First-principles data

## Ba2HfZrTe6 (P-3m1), at 2 GPa
PET-OMat-S (machine-learned potential) results
volume per atom: 33.1 Å³/atom

## BrCd2Cl3 (P3m1)
PBE+D4 results
volume per atom: 26.1 Å³/atom

## AuNiPdSn (P3m1), ε_biax = +2.4% in the (11-20) plane
PBE+SOC results
electronic density of states near the Fermi level (within about 0.2 eV): 0.513 states/eV per atom
average band velocity magnitude at EF: 4.450 10⁵ m/s

## O2Si (I-4), ε_biax = +0.75% in the (110) plane
PBE+D3 results
calculated E_gap: 5.61 eV
expt.: unstrained O2Si (phase not stated): band gap 9.0 eV (300 K)

## Se4TeZn5 (I-4m2), sheared by +3% between the [110] and [001] axes
DFT (PBEsol) results
hole effective mass mh* harmonically averaged over directions: 0.231 m₀
energy difference ΔE with respect to the unstrained lattice: 2.460 meV/atom
shearing stress: 1.111 GPa

## AlGaO6Sc2 (Cm)
DFT (PBE) results
electron effective mass m*: 0.46 m₀

## ClPW4 (P4mm)
rev-vdW-DF2 results
volume per atom: 17.2 Å³/atom

## Ge4SSe4Sn (C2/m), ε_biax = +0.5% in the (001) plane
DFT (PBEsol) results
calculated E_gap: 0.00 eV

## HfO4Si (Fmmm)
DFT (PBEsol) results
remark: doubtful
hole effective mass mh* harmonically averaged over directions: 1.773 m₀

## hexagonal La2O2S, ε_[0001] = -1.2%, uniaxial
DFT (PBEsol) results
average strain perpendicular to the loading direction: 0.350 %

## NbScSe8Sr4 (C2/m)
DFT (PBE) results
density: 4.521 g/cm3
mean nearest-neighbor separation: 2.739 angstrom
cell parameter a: 16.51 angstrom
cell length b: 5.113 angstrom
lattice parameter c: 10.24 angstrom
cell angle beta (conventional cell): 107.8 °

## As4Ga3In (P-43m), ε_biax = -2.4% in the (001) plane
DFT (PBEsol) results
volume per atom: 23.4 Å³/atom

## AlGa3In2N6 (P3m1)
SevenNet-0 (machine-learned potential) results
remark: without LO-TO splitting
top zone-centre optical mode: 708 cm-1

## CHf4N3 (Pmmm)
DFT (LDA) results
remark: doubtful: it includes the strain energy of another functional's geometry
E_f: -2.11 eV atom⁻¹

## C3Si2Ti (P3m1), ε_[0001] = +3%, uniaxial
hybrid DFT (HSE06) results
calculated E_gap: 1.29 eV

## O4SiTi (C2), ε_[001] = +3%, uniaxial
HSEsol results
calculated lowest direct band-gap energy E_dir: 5.273 eV

## CdLaScO4 (I4mm)
SCAN results
electron effective mass m*: 0.68 m₀

## PdPbBi (I4mm)
DFT (r2SCAN) results
remark: doubtful: it includes the strain energy of another functional's geometry
E_f: -0.19 eV atom⁻¹

## anatase (O2Ti), ε_[001] = +1.2%, uniaxial
Buckingham (force field) results
remark: without LO-TO splitting
top zone-centre optical mode: 829 cm-1
expt.: unstrained O2Ti (anatase, I41/amd): highest zone-centre phonon 639 cm⁻¹ (powder, Raman)

## AlAs4Ga6P3 (R3m), ε_biax = -1% in the (0001) plane
SevenNet-l3i5 (machine-learned potential) results
volume per atom: 22.1 Å³/atom

## ScInY2O6 (R3), -3% biaxial strain in the (10-10) plane, other dimensions held
DFT (PBEsol) results
electron effective mass m*: 0.49 m₀

## Al3As4Ga (P-43m), ε_biax = -1.5% in the (111) plane
GFN1-xTB (tight binding) results
volume per atom: 21.8 Å³/atom

## Ti5Te4 (I4/m)
MACE-MPA-0 (machine-learned potential) results
E_f: -0.71 eV atom⁻¹

## MgSnZn2O4 (C2/m)
PBE+D3(BJ) results
electron effective mass m*: 0.68 m₀